Simulation summary

* Y3Sc2AlN6 (#12): PET-OMat-S (machine-learned potential) volume 13 Å³ per atom
* Sc4Cu4Al4In3Sn (#71): HSE06 volume 18 Å³ per atom
* K2NiF4-type Ca2SiO4: HSE06 volume 11 Å³ per atom; vs expt.: Ca2SiO4 (P21/c): volume 12.37 Å³/atom (diffraction)
* MgZrO3 (#148): r²SCAN+D3(BJ)-ATM volume 12 Å³ per atom
* Zr3C2 (#71): PET-OMat-S (machine-learned potential) volume 16 Å³ per atom
* CsPbI2Br (Cmc21): PBEsol volume 42 Å³ per atom; vs expt.: CsPbI2Br (P21/m): volume 48.16 Å³/atom (295 K, diffraction)
* SrCaNCl (#160): PBEsol volume 20 Å³ per atom
* Zr2IrCo (Cmcm): HSE06 volume 17 Å³ per atom